Calculated properties

Crystal & Symmetry & System & Theory & Remark & Result & expt. \\
\hline
cubic CsPbBr3 & Pm-3m & +3% shear strain between [110] and [001] & GLLB-SC & - & electron band mass 0.24 mₑ & - \\
w-BN & P63mc & -0.75% biaxial strain in the (0001) plane & non-SCC DFTB (tight binding) & - & lowest zone-center optical phonon frequency (negative if imaginary) 463.5 cm⁻¹ & - \\
cubic tantalum carbide & - & - & DFT-PBEsol & without LO-TO splitting & highest phonon wavenumber at q = 0 (without LO–TO splitting) 563 cm⁻¹ & - \\
ZnMg3O4 & Cmmm, orthorhombic & -1% biaxial strain in the (001) plane & rigid-ion Morse (force field) & - & lowest zone-center optical phonon frequency (negative if imaginary) 173.4 cm⁻¹ & - \\
PbSnSi6 & R3m, rhombohedral & -0.5% biaxial strain in the (0001) plane & DFT-PBE & - & εzz (z normal to the (0001) plane) 0.244 % & - \\
beta-quartz GeO2 & P6222 & - & DFT-r2SCAN & - & V/N 16 Å³ per atom & GeO2 (P42/mnm): volume = 9.22 Å³/atom (diffraction) \\
ZrHf3C2N2 & I4/mmm, tetragonal & -1.5% biaxial strain in the (001) plane & DFT-PBEsol & - & V/N 12 Å³ per atom & - \\
cubic SrTiO3 & Pm-3m & at 4 GPa & DFT-PBE & - & V/N 12 Å³ per atom & SrTiO3 (Pm-3m) at ambient pressure: volume = 11.91 Å³/atom (diffraction) \\
HfSSe & P3m1 & P3m1 order with 38% unlike pairs & DFT-r2SCAN & doubtful: it includes the strain energy of another functional's geometry & E_form -1.7 eV per atom & - \\
AuIn & P4/mmm & - & DFT-r2SCAN & - & DOS within ~0.2 eV of EF 0.268 states/eV per atom; average band velocity magnitude at EF 12.85 10⁵ m/s & - \\
Ni5CoFe4 & P4/mmm, tetragonal & - & EAM (force field) & - & B0 147 GPa & - \\
TiHfS4 & P-3m1, trigonal & - & r²SCAN+rVV10 & - & V/N 21 Å³ per atom & - \\